DFT results

Calculations on Li3N in Pm-3m with hybrid DFT (HSE06) yield a calculated E_gap of 1.67 eV. When Li3N (P6/mmm) is measured, the band gap is 2.2 eV (300 K).

Calculations on MgZn2O3 in I-4m2 (-0.75% biaxial strain in the (110) plane) with PET-MAD-S 1.6 (machine-learned potential) yield a κl,avg (300 K) of 35.41 W/(m·K), a κ_lat ⊥ c at room temperature of 39.39 W/(m·K) and a lattice thermal conductivity (κxx + κyy + κzz)/3 at room temperature with one isotope per element of 38.53 W/(m·K).

Calculations on V4MoNb in I-4m2 with PET-OMat-S (machine-learned potential) yield a mean atomic volume of 14.8 A^3/atom.

With BEEF-vdW, we obtain for FeNiSi8 in Cmmm a mean atomic volume of 14.3 A^3/atom.

With DFT (PBEsol), we obtain for ordered ZnSe0.6Te0.4 in Imm2 a lowest optical-branch frequency at the BZ center (negative for an imaginary mode) of 44.85 cm⁻¹.

Calculations on Zr3S2Se4 in P3m1 with r2SCAN+D3(BJ) yield a lowest optical-branch frequency at the BZ center (negative for an imaginary mode) of 21.80 cm⁻¹.

Calculations on Ni2Ge2STe3 in R3m with MACE-MPA-0 (machine-learned potential) (remark: doubtful: it relaxed to a cell whose proportions differ from the given one's by over 8%) yield a mean atomic volume of 24.4 A^3/atom.

Calculations on BaGeP in P-6m2 with MS2 yield a calculated E_gap of 0.00 eV.

With DD-PBE0, we obtain for Ag2CdSiSe3Te in Cm (+3% biaxial strain in the (100) plane) a calculated E_gap of 0.95 eV.

With DFT (PBEsol), we obtain for CsBr2 in C2/m a calculated E_gap of 2.07 eV.

With DFT (PBEsol), we obtain for PdTa3 in Pm-3n a N(E) within ~0.2 eV of EF of 1.054 states/eV per atom.

With PET-OMAD-S (machine-learned potential), we obtain for HgPb2S2Se in P-3m1 a lowest optical-branch frequency at the BZ center (negative for an imaginary mode) of 45.88 cm⁻¹.

With hybrid DFT (HSE06), we obtain for BiY6O12 in R-3 (-2.4% [0001] uniaxial strain, lateral dimensions fixed) a N(E) within ~0.4 eV of EF of 0.448 states/eV per atom, a strain energy per atom of 6.852 meV atom⁻¹ and a uniaxial stress (+ tensile, − compressive) of -6.773 GPa.

Calculations on CuCoW in Imm2 (in the unit cell of WCoPt) with HISS yield a N(E) within ~0.2 eV of EF of 0.449 states/eV per atom and a mean magnitude of the group velocity on the Fermi surface of 4.995 10⁵ m/s.

Calculations on VMo in Fd-3m with HSE03 yield a bulk modulus K of 248 GPa.

Calculations on Cu2Ga2TeS3 in C2 with PET-MAD-S 1.6 (machine-learned potential) yield a mean atomic volume of 20.6 A^3/atom.

Calculations on CrIrS in Cmcm with r2SCAN+D3(BJ) yield a mean atomic volume of 16.2 A^3/atom.

Calculations on Mo3WNb in Cmcm with DFT (r2SCAN) yield an E_f of -0.09 eV/atom.

With DFT (r2SCAN), we obtain for BaAuAgSnGe in C2 an E_f of -0.48 eV/atom.

With PET-OMAD-S (machine-learned potential), we obtain for Ge3C in P-3m1 a polycrystalline shear modulus in the Voigt-Reuss-Hill approximation of 51.43 GPa, an isotropic Young's modulus in the Voigt–Reuss–Hill (VRH) scheme of 130.6 GPa, a C11 of 149.5 GPa, a C12 of 57.31 GPa, a C13 of 57.99 GPa and a C33 of 218.1 GPa.

With MACE-MPA-0 (machine-learned potential), we obtain for Mn3Be3Se4Te2 in P3m1 (remark: not the ground state) an E_f of -0.38 eV/atom.

With DFT (PBEsol), we obtain for Sn2CdPb3Se6 in Amm2 a lowest optical-branch frequency at the BZ center (negative for an imaginary mode) of -32.98 cm⁻¹.

Calculations on CsMgZn3As3 in Pmm2 with DFT (r2SCAN) (remark: without LO-TO splitting) yield an ω_max(Γ) of 312 cm⁻¹.

With PET-OMAD-S+D3(BJ) (machine-learned potential), we obtain for HI in Cmc2_1 (pressurized to 1 GPa) a lowest optical-branch frequency at the BZ center (negative for an imaginary mode) of 43.33 cm⁻¹.

Calculations on BeTe in F-43m with DFT (r2SCAN) yield a mean atomic volume of 22.7 A^3/atom.

With PET-OMAD-S (machine-learned potential), we obtain for Ta2AlLuO8 in P2/m a polycrystalline shear modulus in the Voigt-Reuss-Hill approximation of 61.95 GPa, an isotropic Young's modulus in the Voigt–Reuss–Hill (VRH) scheme of 166.3 GPa, a Poisson's ratio (Voigt–Reuss–Hill average) of 0.342, an aggregate compressional wave velocity VP of 5.579 km s⁻¹, a transverse acoustic velocity vT in polycrystalline form of 2.732 km s⁻¹ and a Debye characteristic temperature from elastic data of 404.3 K.

Calculations on NaSc2BiO6 in R3 with DFT (r2SCAN) (remark: without LO-TO splitting) yield an ω_max(Γ) of 658 cm⁻¹.

Calculations on 2H-SnS2 in P-3m1 (+1.5% shear strain between [1-100] and [0001]) with r2SCAN+D3(BJ) (remark: without LO-TO splitting) yield an ω_max(Γ) of 345 cm⁻¹. Experiment gives unstrained SnS2 (P-3m1) a highest zone-centre phonon of 339 cm⁻¹ (single crystal, room-temperature far-infrared reflectivity).

Calculations on BiO2 in C2/c (uniaxial strain ε = +3% along [001]) with hybrid DFT (HSE06) yield a mean atomic volume of 15.1 A^3/atom. Experimentally, unstrained BiO2 (C2/c) has a volume of 13.98 Å³/atom (diffraction).

With DFT (PBEsol), we obtain for CoRhMo2 in Pmmm (uniaxial strain ε = +3.6% along [001]) a lowest optical-branch frequency at the BZ center (negative for an imaginary mode) of 136.9 cm⁻¹.

Calculations on ordered In0.8Al0.2P0.6Sb0.4 in Imm2 with DFT (PBEsol) yield a mean atomic volume of 27.7 A^3/atom.

With DFT (PBEsol), we obtain for ScLuS2O6ClF in Pm a mean atomic volume of 16.2 A^3/atom.